DFT results

With HSE06@PBE, we obtain for In3GaP3As (space group Imm2) (Imm2 order with 42% unlike pairs) a calculated band gap of 0.78 eV.
Calculations on a sheet of Bi5SbS9 (+3% biaxial strain in its plane) with HSE03 yield a calculated band gap of 1.06 eV.
With GFN1-xTB (tight binding), we obtain for Ge1 Si5 (space group Cm) a calculated band gap of 0.36 eV.
With DFT-PBEsol, we obtain for CdZn2S3 (space group P3m1) a calculated band gap of 1.59 eV.
Calculations on ordered AlTa0.5Nb0.5O4 (space group Cm) with DFT-PBE yield a calculated band gap of 3.70 eV.
Calculations on Si1 Ti1 (space group Cmmm) ((001) in-plane biaxial strain of +4.5%) with DFT-r2SCAN yield a calculated band gap of 0.00 eV. As measured, unstrained Si1 Ti1 (Pnma) has a band gap of 0 eV (metallic, no gap).
Calculations on Ba2TiSnO6 (space group P4/mmm) with DFT-r2SCAN yield a calculated band gap of 2.97 eV.
With PBE+D3(BJ), we obtain for ordered Zr0.5Ti0.5S2 (space group P-3m1) (remark: doubtful: the gap is so narrow that the bands may be crossed or inverted) a calculated band gap of 0.04 eV.
Calculations on hexagonal LaCl3 ((0001) in-plane biaxial strain of -2.4%) with GW (G0W0@PBE) yield a calculated band gap of 7.31 eV. Experiment gives unstrained LaCl3 (P63/m) a band gap of 7.0 eV.
Calculations on ordered Ga0.5Al0.5As0.5Sb0.5 (space group P3m1) (uniaxially strained by -0.5% along [1-100]) with DFT-PBE yield a calculated band gap of 0.00 eV.
Calculations on Ga2 Ge2 Te5 (space group P-3m1) ((0001) in-plane biaxial strain of +1.2%) with rev-vdW-DF2 yield a calculated band gap of 0.00 eV.
Calculations on Au1 I1 (space group P63mc) with DFT-HSE06 yield a calculated band gap of 0.27 eV.
Calculations on ordered Sn0.5Ge0.5O2 (space group Cmmm) ((001) in-plane biaxial strain of +1%) with PBE0@PBE yield a calculated band gap of 3.38 eV.
Calculations on WZ AlAs ((0001) in-plane biaxial strain of +2%) with GW (G0W0@PBE) yield a calculated band gap of 2.02 eV. In experiments on unstrained AlAs (F-43m), the band gap is 2.17 eV (300 K).
Calculations on Bi1 O4 V1 (space group Cmmm) with DFT (LDA) yield a calculated band gap of 0.00 eV.
With DFT-r2SCAN, we obtain for Co1 Ni2 Si6 (space group I4/mmm) ((110) in-plane biaxial strain of -1%) a calculated band gap of 0.00 eV.
Calculations on Li1 Mg2 (space group P-62m) with DFT-PBEsol yield a calculated band gap of 0.00 eV.
Calculations on hexagonal WSi2 (space group P6222) (-1% biaxial strain in the (11-20) plane) with DFT-HSE06 yield a calculated band gap of 0.39 eV. When WSi2 (hexagonal, P6222) is measured, the band gap is 0.4 eV (film, from temperature dependence of resistivity, resistivity versus temperature).
With mBJ, we obtain for ordered MgS0.5Se0.5 (space group Ima2) a calculated band gap of 4.21 eV.
With HSE06@PBE, we obtain for Al4Sb3P (space group P-43m) (+3% uniaxial strain along [111]) a calculated band gap of 1.27 eV.
Calculations on In2NBr (space group R3m) with RPBE yield a calculated band gap of 0.64 eV.
Calculations on ordered Zr0.25Hf0.75O2 (space group Pmmm) with HSE06@PBE yield a calculated band gap of 5.65 eV.
With HSE06@PBE, we obtain for ferroelectric LiNbO3 (space group R3c) (+2.4% strain along the [0001] axis, no transverse cell relaxation) a calculated band gap of 5.45 eV. When unstrained LiNbO3 (R3c) is measured, the optical gap is 3.8 eV (single crystal, onset of fundamental absorption, approximate).
With DFT-r2SCAN, we obtain for Ag1 Se1 Te2 (space group I4/mmm) (uniaxially strained by -1.5% along [001]) a calculated band gap of 0.00 eV.